Simulation summary

Compound  Symmetry  System  measured  Functional  Remark  Result
Fe2 Nb1 Ta4 Ti1  P4/mmm, #123  -  -  r2SCAN+SOC  -  calculated bandgap energy 0.00 eV
Mg1 S1 Te3 Zn3  R3m, #160  -  -  PET-OMat-S (machine-learned potential)  -  atomic volume 28.3 Å^3/atom
Au1 K1 O8 Se2  P-1, #2  -  -  PBE0  -  calculated min. direct gap 4.693 eV; median optical transition energy E_med 10.19 eV
Bi1 Te1 Y2  Imma, #74  -  -  TM  -  average DOS within approximately ±0.4 eV of the Fermi level 0.416 states/eV per atom
Al1 Co2 Cu2 Ga1 Ru2  P4mm, #99  -  -  HSE06  -  calculated bandgap energy 0.00 eV
Tl4Bi3Sb  I4/mmm  -  -  PBEsol  without LO-TO splitting  highest optical phonon frequency at Γ 81 cm^-1
Fe1 Hf1 Si1  P4/nmm, #129  -  -  HSE06  -  lowest optical phonon frequency at Γ (imaginary shown as negative) 98.05 cm^-1
Fe4 Ir1 Pd1 Si2  P-4m2, #115  -  -  PBEsol  -  atomic volume 12.0 Å^3/atom
Cd1 O7 Sn1 Zn5  R3m, #160  -  -  PBEsol  -  ΔE_f -1.30 eV atom⁻¹
Co1 Mn4 Ni4 Pt1  P4/m, #83  +3% biaxial strain in the (001) plane  -  LDA  not the ground state  net spin moment 1.58 μ_B/atom
Ba2 O3 Zn1  Immm, #71  -1% uniaxial strain along [100]  -  PET-OMat-S (machine-learned potential)  -  strain energy 0.512 meV per atom; uniaxial stress σ (positive in tension) -0.898 GPa
C10H6Cl2AuI4N2  P-1, #2  -  -  HSE06+D3(BJ)  -  atomic volume 17.3 Å^3/atom
In7GaTe3Se5  P3m1  at 3 GPa  -  optB88-vdW  doubtful: the gap is so narrow that the bands may be crossed or inverted  calculated min. direct gap 0.110 eV
Cu1 Fe1 Mn8 Ti10  I4/mmm, #139  -  -  MACE-MPA-0 (machine-learned potential)  -  shear modulus (VRH average) 65.13 GPa; E_VRH 172.2 GPa; C11 248.5 GPa; C12 141.4 GPa; C13 102.0 GPa; C33 264.5 GPa
Ga4 La1 Mg1  P6/mmm, #191  -  -  r²SCAN  -  ΔE_f -0.50 eV atom⁻¹
Hg1 Na2 S2 Sn1 Te2  Fmm2, #42  -  -  PBEsol  -  atomic volume 31.9 Å^3/atom
Co4 Cu2 Ni1 Rh1  P4/mmm, #123  -  -  PBEsol+DMFT  -  maximum long-time d-shell magnetic moment in the paramagnetic phase 1.043 Bohr magnetons; max. instantaneous d moment 1.685 Bohr magnetons; quasiparticle mass enhancement 2.622
B3 In1 N3 P1  Amm2, #38  -  -  r²SCAN  -  average DOS within approximately ±0.2 eV of the Fermi level 0.320 states/eV per atom
sigma-Ta2Al  P42/mnm  -2.4% biaxial strain in the (001) plane  -  r²SCAN  -  strain perpendicular to the (001) plane 1.657 %
PbB2ZrO6  R-3  at 8 GPa  -  HSE06  -  atomic volume 11.6 Å^3/atom
Ag1 Sc1 Se2  P-3m1, #164  +2.25% biaxial strain in the (10-10) plane  -  r²SCAN  -  electron band mass 0.53 m_0
CrTe2  Pnnm  +1% biaxial strain in the (001) plane  -  r²SCAN  not the ground state  average DOS within approximately ±0.2 eV of the Fermi level 0.555 states/eV per atom; highest spin magnetic moment among all atomic sites 3.175 Bohr magnetons; strain energy 1.902 meV per atom; average in-plane normal stress (+ tensile, − compressive) 1.218 GPa
FeIn3  P42/mnm  -  -  r2SCAN-L  -  calculated bandgap energy 0.31 eV
Au2 Ba1 Hf1 S4  I222, #23  -  -  HSE06  -  atomic volume 26.6 Å^3/atom
Al5 Co1 Cu4  C2/m, #12  -  -  LDA  doubtful: it includes the strain energy of another functional's geometry  ΔE_f -0.30 eV atom⁻¹
alpha-NiMoO4  C2/m  +2.4% biaxial strain in the (001) plane, other dimensions held  unstrained NiMoO4 (C2/m): ordered moment 1.45 μB (for Ni, 1.5 K, neutron powder diffraction)  PBEsol  -  highest spin magnetic moment among all atomic sites 1.540 Bohr magnetons; strain energy 12.87 meV per atom; average in-plane normal stress (+ tensile, − compressive) 6.738 GPa
Fe3Sn2  R-3m  at 1.5 GPa  Fe3Sn2 (R-3m): net moment 1.26 μB/atom (roughly, at 5 K, by magnetometry, on a single crystal)  r²SCAN  -  net spin moment 1.37 μ_B/atom
Co2N  P42/mnm  -  -  PBEsol+SOC  -  average DOS within approximately ±0.2 eV of the Fermi level 0.900 states/eV per atom
Ga4 Mn1  Im-3m, #229  +2% biaxial strain in the (110) plane  unstrained Ga4 Mn1 (Im-3m): band gap 0 eV (a metal, no gap)  HSE06  not the ground state  calculated bandgap energy 0.00 eV
Pt2Al3  P-3m1  +1.2% uniaxial strain along [0001]  unstrained Pt2Al3 (hexagonal, P-3m1): a = 4.209 Å; unstrained Pt2Al3 (phase not stated): density 9.862 g/cm³ (phase stable below 1794 K, X-ray)  r²SCAN  -  unit cell dimension a 4.193 angstrom; c lattice constant 5.257 angstrom; density 9.772 g/cm³; mean nearest-neighbour distance 2.529 angstrom; shortest Al–neighbor distance in the first coordination shell 2.517 angstrom; distance from Al to its farthest first-shell neighbor 3.051 angstrom
Cd1 O3 Sn2  Pmn21, #31  -  -  r2SCAN+D3(BJ)  -  density 5.747 g/cm³; mean nearest-neighbour distance 2.065 angstrom; unit cell dimension a 3.447 angstrom; lattice constant b 4.579 angstrom; c lattice constant 14.57 angstrom; mean distance between the cadmium site and the 3 closest atoms 2.152 angstrom
S4 Sc1 Ta1  P2/m, #10  -  -  r2SCAN+D3(BJ)+SOC  -  atomic volume 21.1 Å^3/atom